Computed values

According to BLYP, a 2D form of GaIn<sub>5</sub>Se<sub>6</sub> (isotropic in-plane strain of +1%) (remark: doubtful) has an ionization energy of 5.6 eV.
According to PBEsol, a 2D form of Mo<sub>3</sub>TaS<sub>8</sub> has a density of states within about 0.2 eV of the Fermi level of 0.306 states/eV per atom.
According to PBEsol, monoclinic RuMoGe<sub>2</sub> (space group P2<sub>1</sub>) has a density of states within about 0.2 eV of the Fermi level of 0.650 states/eV per atom.
At the PBE level, trigonal Mo<sub>2</sub>WZrN<sub>4</sub> (space group P-3m1) shows a volume of 11 Å³/atom.
According to PBEsol, Cu6GaAlF12 (space group R-3m) has a volume of 14 Å³/atom.
According to r2SCAN, hedenbergite (FeCaSi<sub>2</sub>O<sub>6</sub>) (uniaxial [001] strain of -0.75%) has a lattice constant a of 9.871 Å, a lattice constant b of 9.007 Å, a lattice constant c of 5.164 Å, a density of 3.692 g/cm³, a mean distance to the nearest neighbour of 1.734 Å and a shortest distance from Si to its first shell of neighbours of 1.592 Å. When FeCaSi2O6 (C2/c) is measured, a = 9.845, b = 9.029, c = 5.245 Å (single crystal, 298 K, single-crystal X-ray diffraction, on the paper's own axes). When unstrained FeCaSi2O6 (hedenbergite, C2/c) is measured, the density is 3.56 g/cm³ (from specific gravity).
At the WC level, trigonal Zr<sub>2</sub>HfN<sub>3</sub> (space group P-3m1) shows a density of states within about 0.2 eV of the Fermi level of 0.310 states/eV per atom.
According to PBEsol, monoclinic ordered Cd<sub>0.75</sub>Zn<sub>0.25</sub>Te<sub>0.5</sub>Se<sub>0.5</sub> (space group Pm) (under biaxial strain of -2.25% in the (001) plane) has a calculated band gap of 0.3 eV.
According to PBE, trigonal CuK<sub>2</sub>ClBr<sub>2</sub> (space group P3m1) has an energy of formation of -1.2 eV/atom.
At the MACE-MPA-0 (machine-learned potential) level, rhombohedral HfBaS<sub>2</sub> (space group R3m) (remark: without LO-TO splitting) shows a top optical phonon of 325 cm-1.
At the LDA level, hexagonal molybdenum mononitride (MoN) (space group P6<sub>3</sub>/mmc) (under biaxial strain of +2% in the (0001) plane) shows a strain normal to the (0001) plane of -1.136 %.
At the r2SCAN level, HfSi2 (space group Fm-3m) shows an energy of formation of 0.3 eV/atom.